First-principles data

| Compound | Symmetry | System | Method | V/N [Å³/atom] | experiment |
|---|---|---|---|---|---|
| Ag₂Rh₃Sb | P-3m1 | - | HSE12s+SOC | 16 | - |
| Cs2NaTlF6 | Fm-3m | - | vdW-DF-cx | 18 | - |
| ZnHg₂CdTe₄ | P-4m2 | - | GAM | 37 | - |
| Si₃Ge₇ | R3m | (0001) biaxial strain, ε = -2% | AM05 | 21 | - |
| AgLiPd₂Ti₂ | Amm2 | - | DFT-PBEsol | 15 | - |
| ZnNiAgSr | R3m | - | BEEF-vdW | 23 | - |
| WFeCa₂O₆ | Fm-3m | - | PET-OMat-S (machine-learned potential) | 12 | - |
| TlLi₃ | Fm-3m | - | PET-OMAD-S (machine-learned potential) | 18 | volume 18.55 Å³/atom (diffraction) |
| Zn₂Pt₆N | P4/mmm | - | DFT-PBEsol | 14 | - |
| Nb2C | P-3m1 | -1.2% uniaxial strain along [0001] | DFT-PBEsol | 14 | - |
| In₂YNaBr₆ | R3 | - | DFT-PBEsol | 34 | - |
| Al₂CuSeTe₃ | P1 | - | DFT-PBEsol | 27 | - |
| Ga4TeSeS2 | Cm | - | vdW-DF-C09 | 25 | - |
| VIn₂AsO₈ | Amm2 | - | TM | 13 | - |
| B3 zinc monoxide | - | (110) biaxial strain, ε = +0.8% | Tersoff (force field) | 12 | unstrained ZnO (P63mc): volume 11.90 Å³/atom (293 K, diffraction) |
| MnAg₂SiS₃Se | Cm | - | DFT (LDA) | 21 | - |
| Zn₂Pd₂MgBa | P-3m1 | (11-20) biaxial strain, ε = +1% | PET-OMat-S (machine-learned potential) | 22 | - |
| RhCu2 | P-3m1 | - | vdW-DF-C09 | 12 | - |
| YLaRbKTe₂S₂ | P2/m | - | DFT (LDA) | 31 | - |
| Al₆CuAgBa₂ | R-3m | - | PET-OMat-S (machine-learned potential) | 24 | - |
| AgLaOSe | P4/nmm | +1% uniaxial strain parallel to [001] | vdW-DF2 | 22 | - |
| Mg₃BeSeTeS₂ | Cm | - | DFT-PBEsol | 23 | - |
| Co2Al2SiGe | Imma | - | hybrid DFT (HSE06) | 14 | - |
| CdSiF6 | R-3 | - | DFT-PBEsol | 13 | - |